compound  space group  system  expt.  theory  calculated bandgap energy [eV]
AlPt₂Sr₂  Immm, orthorhombic  keeping the Sr₂Pt₂Sn lattice  -  HSE  0.00
ordered Hg₀.₂Zn₀.₈Se₀.₄Te₀.₆  R3m, rhombohedral  [112̄0] axis strained uniaxially by +1.2%  -  r²SCAN  0.19
Mo  Im-3m  +1% uniaxial strain along [110], other dimensions held  unstrained Mo (Im-3m): band gap = 0 eV (a metal, no gap)  HLE17  0.00
TlNa₄I₅  Immm, orthorhombic  -  -  B3PW91  4.25
ordered SnS₁.₅Se₀.₅  Ima2, orthorhombic  -3% biaxial strain parallel to (001)  -  GLLB-SC  1.30
NbAgRb₂O₄  I4̄2m, tetragonal  -  -  sX-LDA  3.29
thortveitite-type scandium disilicate  -  pressure: 3 GPa  -  HSE  6.45
RuFeP4  P2/m  -  -  WC  0.26
Sr2PdPt  R3m  on the lattice of Sr2PdCu  -  GGA-PBEsol  0.00
trigonal Ge₂Bi₂Te₅  -  -  -  LDA  0.38
ordered PtTe₀.₂₅S₀.₇₅  Pm, monoclinic  -  -  HSE  0.00
Fr2K2Br3Cl  Pm  -  -  HSE  5.21
ordered In₀.₈Al₀.₂As  R3m, rhombohedral  keeping the In₄AlP₅ lattice  -  HSE  1.30
ordered Cs₂MgPbAs₁.₅P₀.₅  Fmm2, orthorhombic  -  -  LDA  0.00
ordered Ru₃Zn₂Si₀.₅Ge₀.₅  C2/m, monoclinic  -  -  HSE  0.00
PtTe  R3̄m, rhombohedral  [11̄00] axis strained uniaxially by +2.4%  unstrained PtTe (R-3m): band gap = 0 eV (a metal, no gap)  N12-SX  0.00
CV2  P-3m1  +3% uniaxial strain along [0001], other dimensions held  unstrained VC0.5 (alloy, orthorhombic, Pbcn): band gap = 0 eV (a metal, no gap)  GGA-PBEsol  0.00
HfAu₂Rb₂S₄  C222, orthorhombic  -  -  HSE  1.84
MnGa2Se4  I-42m  -  MnGa2Se4 (I-4): optical gap = 2.5 eV (at 298 K, from a Tauc plot of absorption, on a single crystal)  PBEsol0  2.55
Au₂Ti  P2/m, monoclinic  -  -  rev-vdW-DF2  0.00
AuTa₃  Pm3̄n, cubic  keeping the Hf₃Au lattice  unstrained AuTa3 (A15, Pm-3n): band gap = 0 eV (a metal, no gap)  rSCAN  0.00
MoLiNa₂F₆  Fm3̄m, cubic  -  -  LDA  0.90
barium disilicide  P6/mmm, hexagonal  [112̄0] axis strained uniaxially by -0.5%  unstrained BaSi2 (phase not stated): band gap = 1.3 eV (indirect, approximate)  HSE  0.00
TaHfN  Pmn2₁, orthorhombic  -  -  rev-vdW-DF2  0.00